Comparing methods with experiment: volume

(SOF3)(AsF6) (Pnma)
- lab: 14.15 Å³/atom (diffraction)
- calculated, r2SCAN+rVV10: 13.18 Å³/atom

TcO3F (P21/c)
- lab: 13.40 Å³/atom (158 K, diffraction)
- calculated, r2SCAN+rVV10: 13 Å³/atom

CuHgSeCl (Pbam)
- lab: 23.54 Å³/atom (diffraction)
- calculated, r2SCAN+rVV10: 23.35 Å³/atom
- calculated, r2SCAN+D4: 23.43 Å³/atom
- calculated, DFT-PBE: 25.53 Å³/atom
- calculated, DFT-r2SCAN: 24.03 Å³/atom

C2H13NO12Se2U (P-1)
- lab: 10.96 Å³/atom (293 K, diffraction)
- calculated, r2SCAN+rVV10: 10.17 Å³/atom